First-principles data

a learned potential, on a structure that the potential relaxed and DFT didn't gives BaTaSeS2 (Pnma) a volume by a learned potential, on a structure that it relaxed and DFT didn't of 23.20 Å³ per atom, a formation energy by a learned potential, on a structure that it relaxed and DFT didn't of -1.579 eV per atom and an energy above rivals by a learned potential, on a structure that it relaxed and DFT didn't of 120 meV per atom.
a learned potential, on a structure that the potential relaxed and DFT didn't predicts that Nb₂NiIn₈ (P4/mmm) has a volume by a learned potential, on a structure that it relaxed and DFT didn't of 24.47 Å³ per atom, a formation energy by a learned potential, on a structure that it relaxed and DFT didn't of 0.030 eV per atom and an energy above rivals by a learned potential, on a structure that it relaxed and DFT didn't of 171 meV per atom.
a learned potential, on a structure that the potential relaxed and DFT didn't predicts that CuZn2Al3 (P4/mmm) has a volume by a learned potential, on a structure that it relaxed and DFT didn't of 15.02 Å³ per atom, a formation energy by a learned potential, on a structure that it relaxed and DFT didn't of -0.008 eV per atom and an energy above rivals by a learned potential, on a structure that it relaxed and DFT didn't of 69 meV per atom.
a learned potential, on a structure that the potential relaxed and DFT didn't predicts that ZrTiOs₄Si₂ (P4/mmm) has a volume by a learned potential, on a structure that it relaxed and DFT didn't of 14.17 Å³ per atom, a formation energy by a learned potential, on a structure that it relaxed and DFT didn't of -0.491 eV per atom and an energy above rivals by a learned potential, on a structure that it relaxed and DFT didn't of 138 meV per atom.
a learned potential, on a structure that the potential relaxed and DFT didn't gives Sr2Te5Br2 (Cmcm) a volume by a learned potential, on a structure that it relaxed and DFT didn't of 30.96 Å³ per atom, a formation energy by a learned potential, on a structure that it relaxed and DFT didn't of -1.201 eV per atom and an energy above rivals by a learned potential, on a structure that it relaxed and DFT didn't of 68 meV per atom.
a learned potential, on a structure that the potential relaxed and DFT didn't predicts that Au2Tl3 (I-43d) has a volume by a learned potential, on a structure that it relaxed and DFT didn't of 25.24 Å³ per atom, a formation energy by a learned potential, on a structure that it relaxed and DFT didn't of 0.180 eV per atom and an energy above rivals by a learned potential, on a structure that it relaxed and DFT didn't of 180 meV per atom.
a learned potential, on a structure that the potential relaxed and DFT didn't predicts that PtZnAs (F4̄3m) has a volume by a learned potential, on a structure that it relaxed and DFT didn't of 17.33 Å³ per atom, a formation energy by a learned potential, on a structure that it relaxed and DFT didn't of -0.342 eV per atom and an energy above rivals by a learned potential, on a structure that it relaxed and DFT didn't of 210 meV per atom.
a learned potential, on a structure that the potential relaxed and DFT didn't predicts that LiNiAs (F-43m) has a volume by a learned potential, on a structure that it relaxed and DFT didn't of 14.03 Å³ per atom, a formation energy by a learned potential, on a structure that it relaxed and DFT didn't of -0.389 eV per atom and an energy above rivals by a learned potential, on a structure that it relaxed and DFT didn't of 192 meV per atom.
a learned potential, on a structure that the potential relaxed and DFT didn't predicts that RhBi₃ (R3̄c) has a volume by a learned potential, on a structure that it relaxed and DFT didn't of 26.17 Å³ per atom, a formation energy by a learned potential, on a structure that it relaxed and DFT didn't of -0.036 eV per atom and an energy above rivals by a learned potential, on a structure that it relaxed and DFT didn't of 110 meV per atom.
a learned potential, on a structure that the potential relaxed and DFT didn't gives Bi₂OF₄ (R3̄m) a volume by a learned potential, on a structure that it relaxed and DFT didn't of 15.98 Å³ per atom, a formation energy by a learned potential, on a structure that it relaxed and DFT didn't of -2.020 eV per atom and an energy above rivals by a learned potential, on a structure that it relaxed and DFT didn't of 117 meV per atom.
a learned potential, on a structure that the potential relaxed and DFT didn't gives YSc2O (R-3m) a volume by a learned potential, on a structure that it relaxed and DFT didn't of 19.01 Å³ per atom, a formation energy by a learned potential, on a structure that it relaxed and DFT didn't of -1.503 eV per atom and an energy above rivals by a learned potential, on a structure that it relaxed and DFT didn't of 160 meV per atom.
a learned potential, on a structure that the potential relaxed and DFT didn't gives Pt3In2Ga (P6/mmm) a volume by a learned potential, on a structure that it relaxed and DFT didn't of 19.24 Å³ per atom, a formation energy by a learned potential, on a structure that it relaxed and DFT didn't of -0.507 eV per atom and an energy above rivals by a learned potential, on a structure that it relaxed and DFT didn't of 84 meV per atom.
a learned potential, on a structure that the potential relaxed and DFT didn't gives Re3B (R-3c) a volume by a learned potential, on a structure that it relaxed and DFT didn't of 12.78 Å³ per atom, a formation energy by a learned potential, on a structure that it relaxed and DFT didn't of 0.082 eV per atom and an energy above rivals by a learned potential, on a structure that it relaxed and DFT didn't of 269 meV per atom. Measurements on Re3B (Cmcm) find a volume of 12.21 Å³/atom (diffraction).
a learned potential, on a structure that the potential relaxed and DFT didn't gives BaAl2C4N8 (P21212) a volume by a learned potential, on a structure that it relaxed and DFT didn't of 12.58 Å³ per atom, a formation energy by a learned potential, on a structure that it relaxed and DFT didn't of -0.556 eV per atom and an energy above rivals by a learned potential, on a structure that it relaxed and DFT didn't of 121 meV per atom.
a learned potential, on a structure that the potential relaxed and DFT didn't predicts that LiTi₅Tc₃ (P3m1) has a volume by a learned potential, on a structure that it relaxed and DFT didn't of 15.06 Å³ per atom, a formation energy by a learned potential, on a structure that it relaxed and DFT didn't of -0.244 eV per atom and an energy above rivals by a learned potential, on a structure that it relaxed and DFT didn't of 86 meV per atom.
a learned potential, on a structure that the potential relaxed and DFT didn't gives BeSi₂ (Cmcm) a volume by a learned potential, on a structure that it relaxed and DFT didn't of 16.32 Å³ per atom, a formation energy by a learned potential, on a structure that it relaxed and DFT didn't of 0.355 eV per atom and an energy above rivals by a learned potential, on a structure that it relaxed and DFT didn't of 355 meV per atom.
a learned potential, on a structure that the potential relaxed and DFT didn't predicts that WCu₃ (P4/nmm) has a volume by a learned potential, on a structure that it relaxed and DFT didn't of 12.75 Å³ per atom, a formation energy by a learned potential, on a structure that it relaxed and DFT didn't of 0.162 eV per atom and an energy above rivals by a learned potential, on a structure that it relaxed and DFT didn't of 162 meV per atom.
a learned potential, on a structure that the potential relaxed and DFT didn't predicts that Sr2Sc4SiS5 (P2/m) has a volume by a learned potential, on a structure that it relaxed and DFT didn't of 20.56 Å³ per atom, a formation energy by a learned potential, on a structure that it relaxed and DFT didn't of -1.952 eV per atom and an energy above rivals by a learned potential, on a structure that it relaxed and DFT didn't of 63 meV per atom.
a learned potential, on a structure that the potential relaxed and DFT didn't gives TaCu₃ (Pmmn) a volume by a learned potential, on a structure that it relaxed and DFT didn't of 13.10 Å³ per atom, a formation energy by a learned potential, on a structure that it relaxed and DFT didn't of 0.143 eV per atom and an energy above rivals by a learned potential, on a structure that it relaxed and DFT didn't of 143 meV per atom.
a learned potential, on a structure that the potential relaxed and DFT didn't predicts that CsRhTe₂ (P6₃/mmc) has a volume by a learned potential, on a structure that it relaxed and DFT didn't of 29.73 Å³ per atom, a formation energy by a learned potential, on a structure that it relaxed and DFT didn't of -0.708 eV per atom and an energy above rivals by a learned potential, on a structure that it relaxed and DFT didn't of 34 meV per atom.
a learned potential, on a structure that the potential relaxed and DFT didn't predicts that LaGeF (P4/nmm) has a volume by a learned potential, on a structure that it relaxed and DFT didn't of 21.62 Å³ per atom, a formation energy by a learned potential, on a structure that it relaxed and DFT didn't of -2.146 eV per atom and an energy above rivals by a learned potential, on a structure that it relaxed and DFT didn't of 324 meV per atom.
a learned potential, on a structure that the potential relaxed and DFT didn't gives NbWAlB₂ (Cmcm) a volume by a learned potential, on a structure that it relaxed and DFT didn't of 11.50 Å³ per atom, a formation energy by a learned potential, on a structure that it relaxed and DFT didn't of -0.419 eV per atom and an energy above rivals by a learned potential, on a structure that it relaxed and DFT didn't of 111 meV per atom.
a learned potential, on a structure that the potential relaxed and DFT didn't gives TiW₇PdBi (P4/nmm) a volume by a learned potential, on a structure that it relaxed and DFT didn't of 16.97 Å³ per atom, a formation energy by a learned potential, on a structure that it relaxed and DFT didn't of -0.120 eV per atom and an energy above rivals by a learned potential, on a structure that it relaxed and DFT didn't of 8 meV per atom.
a learned potential, on a structure that the potential relaxed and DFT didn't gives Hg₃Pb₂ (I4̄3d) a volume by a learned potential, on a structure that it relaxed and DFT didn't of 28.16 Å³ per atom, a formation energy by a learned potential, on a structure that it relaxed and DFT didn't of 0.149 eV per atom and an energy above rivals by a learned potential, on a structure that it relaxed and DFT didn't of 149 meV per atom.
a learned potential, on a structure that the potential relaxed and DFT didn't gives La₄As₃ (R3̄m) a volume by a learned potential, on a structure that it relaxed and DFT didn't of 31.73 Å³ per atom, a formation energy by a learned potential, on a structure that it relaxed and DFT didn't of -1.446 eV per atom and an energy above rivals by a learned potential, on a structure that it relaxed and DFT didn't of 62 meV per atom.
a learned potential, on a structure that the potential relaxed and DFT didn't gives Mg₄Ti₂Ta₃N₉ (R3̄m) a volume by a learned potential, on a structure that it relaxed and DFT didn't of 10.06 Å³ per atom, a formation energy by a learned potential, on a structure that it relaxed and DFT didn't of -1.334 eV per atom and an energy above rivals by a learned potential, on a structure that it relaxed and DFT didn't of 49 meV per atom.
a learned potential, on a structure that the potential relaxed and DFT didn't predicts that Pd₂Ag₂Be (P6₃/mmc) has a volume by a learned potential, on a structure that it relaxed and DFT didn't of 14.14 Å³ per atom, a formation energy by a learned potential, on a structure that it relaxed and DFT didn't of -0.251 eV per atom and an energy above rivals by a learned potential, on a structure that it relaxed and DFT didn't of 75 meV per atom.
a learned potential, on a structure that the potential relaxed and DFT didn't gives Pt₂HfS₄ (I4₁/a) a volume by a learned potential, on a structure that it relaxed and DFT didn't of 17.48 Å³ per atom, a formation energy by a learned potential, on a structure that it relaxed and DFT didn't of -0.963 eV per atom and an energy above rivals by a learned potential, on a structure that it relaxed and DFT didn't of 52 meV per atom.
a learned potential, on a structure that the potential relaxed and DFT didn't gives MgHfVO₃F₃ (Pmn2₁) a volume by a learned potential, on a structure that it relaxed and DFT didn't of 11.44 Å³ per atom, a formation energy by a learned potential, on a structure that it relaxed and DFT didn't of -3.497 eV per atom and an energy above rivals by a learned potential, on a structure that it relaxed and DFT didn't of 51 meV per atom.
a learned potential, on a structure that the potential relaxed and DFT didn't predicts that CoPtSi (Pnma) has a volume by a learned potential, on a structure that it relaxed and DFT didn't of 12.31 Å³ per atom, a formation energy by a learned potential, on a structure that it relaxed and DFT didn't of -0.509 eV per atom and an energy above rivals by a learned potential, on a structure that it relaxed and DFT didn't of 28 meV per atom.
a learned potential, on a structure that the potential relaxed and DFT didn't predicts that CaRe₄Si₂ (Cmmm) has a volume by a learned potential, on a structure that it relaxed and DFT didn't of 16.77 Å³ per atom, a formation energy by a learned potential, on a structure that it relaxed and DFT didn't of -0.218 eV per atom and an energy above rivals by a learned potential, on a structure that it relaxed and DFT didn't of 33 meV per atom.
a learned potential, on a structure that the potential relaxed and DFT didn't gives Na4Au2O (P4/nmm) a volume by a learned potential, on a structure that it relaxed and DFT didn't of 16.79 Å³ per atom, a formation energy by a learned potential, on a structure that it relaxed and DFT didn't of -0.638 eV per atom and an energy above rivals by a learned potential, on a structure that it relaxed and DFT didn't of 96 meV per atom.